DFT results

rev-vdW-DF2 gives InGeTe3 [P-31m] a shear modulus (Hill average) of 13.86 GPa, a Young's modulus (Hill average) of 35.19 GPa, an elastic constant C11 of 67.86 GPa, an elastic constant C12 of 23.15 GPa, an elastic constant C13 of 11.65 GPa and an elastic constant C33 of 27.45 GPa.
PET-OMat-S (machine-learned potential) predicts that ScMn3Ni6Cu6 [R3] has a shear modulus (Hill average) of 36.14 GPa, a Young's modulus (Hill average) of 99.26 GPa, a highest zone-centre vibration of the computed cell of 317.3 cm⁻¹, an energy of mixing from Sc2Ni3Cu3 and Mn2Ni3Cu3 in the R32 structure of -2.165 meV/atom, a Poisson's ratio (Hill average) of 0.373 and a longitudinal speed of sound in a polycrystal of 4.775 km/s.
rVV10 predicts that In3GaTe2Se2 [Pm] has a shear modulus (Hill average) of 12.80 GPa, a Young's modulus (Hill average) of 32.75 GPa and a Poisson's ratio (Hill average) of 0.280.
SevenNet-0 (machine-learned potential) predicts that GdGa3O6 [C2/m] has a shear modulus (Hill average) of 52.85 GPa, a Young's modulus (Hill average) of 138.3 GPa, a highest zone-centre vibration of the computed cell of 723.3 cm⁻¹, a Poisson's ratio (Hill average) of 0.308, a longitudinal speed of sound in a polycrystal of 5.667 km/s and a transverse speed of sound in a polycrystal of 2.985 km/s.
PET-MAD-S 1.6 (machine-learned potential) predicts that HgBi2 [P-3m1] has a shear modulus (Hill average) of 11.35 GPa, a Young's modulus (Hill average) of 29.51 GPa, an elastic constant C11 of 53.17 GPa, an elastic constant C12 of 16.26 GPa, an elastic constant C13 of 17.55 GPa and an elastic constant C33 of 25.74 GPa.
DFT (PBEsol) gives YSc2N3 [P4/nmm] a shear modulus (Hill average) of 144.8 GPa, a Young's modulus (Hill average) of 346.6 GPa, an elastic constant C11 of 382.3 GPa, an elastic constant C12 of 92.97 GPa, an elastic constant C13 of 93.53 GPa and an elastic constant C33 of 386.9 GPa.
DFT (PBEsol) gives In2Al2PSb2As [Cmm2] a shear modulus (Hill average) of 28.43 GPa, a Young's modulus (Hill average) of 73.17 GPa, a highest zone-centre vibration of the computed cell of 354.8 cm⁻¹, an energy of mixing from In2Al2PAs3 and In2Al2PSb3 in the Cmm2 structure of 16.07 meV/atom, a Poisson's ratio (Hill average) of 0.287 and a Vickers hardness (empirical estimate) of 4.293 GPa.
Experiment gives BaAl2O4 (P63) a Debye temperature of 428 K (polycrystal, calorimetric, relaxation calorimetry). SevenNet-l3i5 (machine-learned potential) predicts that BaAl2O4 [Ama2] has a shear modulus (Hill average) of 41.04 GPa, a Young's modulus (Hill average) of 105.9 GPa, a Poisson's ratio (Hill average) of 0.291, a longitudinal speed of sound in a polycrystal of 5.942 km/s, a transverse speed of sound in a polycrystal of 3.228 km/s and an elastic Debye temperature of 431.2 K.
PET-OMAD-S (machine-learned potential) gives Cu2InSeS2 [Cc] a shear modulus (Hill average) of 18.38 GPa, a Young's modulus (Hill average) of 50.94 GPa, a Poisson's ratio (Hill average) of 0.385, a longitudinal speed of sound in a polycrystal of 4.338 km/s, a transverse speed of sound in a polycrystal of 1.874 km/s and an elastic Debye temperature of 230.8 K.
PET-OMat-S (machine-learned potential) gives Ta6MnFeIr8 [Immm] a shear modulus (Hill average) of 100.4 GPa, a Young's modulus (Hill average) of 264.0 GPa, a highest zone-centre vibration of the computed cell of 234.5 cm⁻¹, an energy of mixing from Ta3MnIr4 and Ta3FeIr4 in the Cmmm structure of 0.158 meV/atom, a Poisson's ratio (Hill average) of 0.315 and a longitudinal speed of sound in a polycrystal of 4.492 km/s.
r2SCAN+D3(BJ) predicts that As3PTe6 [Cm] has a shear modulus (Hill average) of 20.27 GPa, a Young's modulus (Hill average) of 49.20 GPa, a highest zone-centre vibration of the computed cell of 256.6 cm⁻¹, an energy of mixing from As2Te3 and P2Te3 in the R-3m structure of 0.172 meV/atom and a Poisson's ratio (Hill average) of 0.214.
PET-MAD-S 1.6 (machine-learned potential) gives NaAgZnCdIn2S6 [Pm] a shear modulus (Hill average) of 13.90 GPa, a Young's modulus (Hill average) of 38.24 GPa, a highest zone-centre vibration of the computed cell of 360.5 cm⁻¹, an energy of mixing from NaAgCd2In2S6 and NaAgZn2In2S6 in the Pm structure of 1.611 meV/atom, a Poisson's ratio (Hill average) of 0.376 and a longitudinal speed of sound in a polycrystal of 4.110 km/s.
MEAM (force field) gives MnFe5Co2 [Cmm2] a shear modulus (Hill average) of 74.90 GPa, a Young's modulus (Hill average) of 197.3 GPa, a Poisson's ratio (Hill average) of 0.317, a longitudinal speed of sound in a polycrystal of 5.885 km/s, a transverse speed of sound in a polycrystal of 3.045 km/s and an elastic Debye temperature of 448.1 K.
MACE-MPA-0 (machine-learned potential) gives Rb2Hg2SnI4 [I4/mmm] a shear modulus (Hill average) of 4.10 GPa, a Young's modulus (Hill average) of 11.13 GPa, an elastic constant C11 of 20.31 GPa, an elastic constant C12 of 11.36 GPa, an elastic constant C13 of 8.18 GPa and an elastic constant C33 of 20.69 GPa.
SevenNet-l3i5 (machine-learned potential) gives Li3MnPt4Sn4 [P-43m] (remark: not the ground state) a shear modulus (Hill average) of 16.41 GPa, a Young's modulus (Hill average) of 46.22 GPa, a highest zone-centre vibration of the computed cell of 295.1 cm⁻¹, an energy of mixing from LiPtSn and MnPtSn in the F-43m structure of 8.248 meV/atom, a Poisson's ratio (Hill average) of 0.408 and a longitudinal speed of sound in a polycrystal of 3.388 km/s.
PET-MAD-S 1.6 (machine-learned potential) predicts that In4AlAs2Sb3 [Imm2] has a shear modulus (Hill average) of 24.44 GPa, a Young's modulus (Hill average) of 62.95 GPa, a Poisson's ratio (Hill average) of 0.288, a Vickers hardness (empirical estimate) of 3.690 GPa, a longitudinal speed of sound in a polycrystal of 3.913 km/s and a transverse speed of sound in a polycrystal of 2.135 km/s.